TiIrO3 in R-3m by PET-OMat-S (machine-learned potential) -> bulk modulus 193 GPa
Hg$_{3}$PI$_{3}$ in Pm, No. 6, using the Hg$_{3}$AsI$_{3}$ cell parameters by r²SCAN -> transverse speed of sound in a polycrystal 1.004 km/s, elastic Debye temperature 99.76 K
BaSn7P10 in P1 by r²SCANh -> calculated smallest direct gap 1.772 eV
Ag7Ga2 in P-3m1, -1% uniaxial strain along [0001] by r²SCAN-L -> density of states within about 0.2 eV of the Fermi level 0.287 states/eV per atom, energy relative to the unstrained cell 0.309 meV/atom, uniaxial stress, positive in tension -1.073 GPa
CsNaPdSi$_{2}$ in P-6m2, No. 187 by r²SCAN (remark: doubtful) -> mean electronic relative permittivity 7.318, long-wavelength refractive index (mean over directions) 2.705
SnPt$_{4}$S$_{10}$ in C2/m, No. 12 by rev-vdW-DF2 -> energy of formation -0.49 eV per atom
BaCa$_{2}$Pb in Cmcm, No. 63 by HSE06 -> elastic Debye temperature 172.8 K
NiAs-type barium oxide, -2.4% equibiaxial strain in (11-20), other strain components zero by revM06 -> calculated band gap 5.41 eV [measured: unstrained BaO (rocksalt, Fm-3m): band gap = 4.0 eV]
C$_{2}$Br$_{3}$N in Cmc2$_{1}$, No. 36, 3 GPa by LDA -> hole mass (harmonic mean over directions) 1.186 m_e
A15 V$_{3}$Ge in Pm-3n, No. 223, ε_[110] = +3%, uniaxial by r²SCAN -> volume 13.4 Å³ per atom [measured: unstrained V3Ge (Pm-3n): volume = 13.69 Å³/atom (diffraction)]
In$_{5}$Ga$_{2}$Sb$_{7}$ in R3m, No. 160 by SG4 -> bulk modulus 45 GPa
ScIn$_{2}$Ga$_{2}$N$_{5}$ in R3m, No. 160 by HSE06 -> calculated smallest direct gap 1.627 eV
TiCo$_{2}$PtAl$_{2}$ in Amm2, No. 38 by r²SCAN -> energy of formation -0.73 eV per atom
Cr$_{4}$Al$_{3}$ in I4/mmm, No. 139, ε$_{biax}$ = +0.8% in the (001) plane by r²SCAN (remark: doubtful) -> density of states within about 0.2 eV of the Fermi level 0.248 states/eV per atom, spin polarisation near the Fermi level 74.50 %, largest spin moment on one atom 2.594 μB, energy relative to the unstrained cell 1.445 meV/atom, mean in-plane stress, positive in tension 2.075 GPa
ZrMoSi$_{2}$C$_{4}$ in P3m1, No. 156, ordering with P3m1 symmetry, 30% of pairs unlike by HSE06 (remark: doubtful: it includes the strain energy of another functional's geometry) -> energy relative to the P3m1 order with 40% unlike pairs -51.59 meV/atom
AgBiS in P1, No. 1 by r²SCAN -> volume 26.5 Å³ per atom
AlInTa$_{2}$O$_{8}$ in Cm, No. 8, using the InFeTa$_{2}$O$_{8}$ cell parameters by HSE06 -> mean distance to the nearest neighbour 1.923 Å, mean distance from the Al site to its 6 nearest neighbours 2.011 Å
Ta$_{2}$Co$_{2}$Al in P4/mbm, No. 127, ε$_{biax}$ = +1.5% in the (001) plane by PBEsol -> volume 14.2 Å³ per atom
NaHg in R-3m, No. 166, 4 GPa by PET-OMat-S (machine-learned potential) -> volume 23.7 Å³ per atom [measured: NaHg (Cmcm) at ambient pressure: volume = 25.26 Å³/atom (diffraction)]
lithium hexafluoroplatinate(IV) in Fm-3m, No. 225 by r²SCAN -> calculated smallest direct gap 2.909 eV
Cd$_{2}$PCl in R3m, No. 160 by r²SCAN -> lowest optical phonon at the zone centre (negative if imaginary) 33.72 cm⁻¹
Ti$_{5}$W$_{4}$Al in P4/mmm, No. 123 by r²SCAN+SOC -> density of states within about 0.2 eV of the Fermi level 1.188 states/eV per atom
C$_{16}$H$_{6}$S$_{6}$ in C2/c, No. 15, 1.5 GPa by optB88-vdW -> mean electron mass 2.52 electron masses
AuVF$_{6}$ in R-3, No. 148 by r²SCAN (remark: doubtful: two programs disagree under PBEsol) -> mean distance from the Au site to its 6 nearest neighbours 2.375 Å
LaOH in F-43m, No. 216 by MACE-MPA-0 (machine-learned potential) -> energy of formation -2.36 eV per atom
NbVZr$_{2}$Ti$_{4}$As$_{4}$ in Amm2, No. 38 by r²SCAN -> density 6.689 g/cm³, mean distance to the nearest neighbour 2.685 Å, lattice constant a 5.323 Å, lattice constant b 5.310 Å, lattice constant c 14.36 Å, mean distance from the V site to its 5 nearest neighbours 2.728 Å
CaCuO$_{2}$ in P4/mmm, No. 123, +1.8% [001]/[100] shear strain by PBEsol+DMFT -> largest lasting moment of a d shell in the paramagnet 0.218 μB, largest instantaneous moment of a d shell 0.788 μB, mass enhancement of the quasiparticles 1.978
IrGe in F-43m, No. 216 by PBEsol (remark: without LO-TO splitting) -> top optical phonon 270 cm⁻¹
Ti2Ta2SSe7 in P3m1 by r²SCAN+D3(BJ) -> volume 21.5 Å³ per atom
C$_{36}$H$_{32}$O$_{4}$ in P-1, No. 2, 3 GPa by HSE06+D3(BJ) -> calculated smallest direct gap 4.126 eV
CrSeS in P3m1, on the lattice of VSeS by r²SCAN+rVV10+SOC -> net moment 0.78 μB per atom
K$_{2}$ZrTiO$_{6}$ in Cm, No. 8 by HSE06 -> mean electron mass 1.49 electron masses